Gd4Au2O9 (Pbcn): calculated and measured properties

Volume
- expt.: 14.50 Å³/atom (diffraction)
- calculated, r²SCAN: 13.78 Å³/atom